DFT results

compound	symmetry	case	theory	total magnetic moment per atom [Bohr magnetons per atom]	observed
Au₈Cu₂Mn	C2/m, monoclinic	+1.5% biaxial strain in the (100) plane, other dimensions held	HSE06	0.41	-
BCo₂	I4/mcm, tetragonal	at 7.5 GPa	AM05	0.60	BCo2 (I4/mcm) at ambient pressure: saturation moment per atom = 0.507 μB (printed per 3d atom)
Co₂FeNi	I-4m2, tetragonal	-	HSE06	1.87	-
O₄TiV	I-4m2, tetragonal	-0.75% biaxial strain in the (001) plane	r2SCAN	0.17	-
pyrochlore Lu₂O₇V₂	-	at 6 GPa	PBEsol	0.18	Lu2O7V2 (Fd-3m): net moment = 0.176 μB/atom (at 5 K, by magnetisation measurements, on a polycrystal)
MnB2GeO6	R-3	spins alternating (0001) planes	HISS	0.00	-
BCaCo₃Cu	P6/mmm, hexagonal	-1.5% biaxial strain in the (0001) plane	r2SCAN	0.46	-
IrMn3Ag2	Pm	-1% biaxial strain in the (001) plane	r2SCAN	0.65	-
TiW2TaCo8	P3m1	-	r2SCAN	1.17	-
O₃PbV	P2₁/m, monoclinic	spins ferromagnetic	WC	0.20	-
CoF₆Ga	R-3, rhombohedral	-1.5% uniaxial strain along [0001]	PBEsol	0.50	-
Ba2PtNiSb2	P-6m2	-	r2SCAN	0.09	-
CrF₅Ni	C2/c, monoclinic	-	PBEsol	0.70	-
B₂CoFe	Amm2, orthorhombic	-	LDA	0.19	-
Ag₂F₆Re	P-3m1, trigonal	-	PBEsol	0.33	-
D019 WCo3	P63/mmc	-	r2SCAN	0.44	-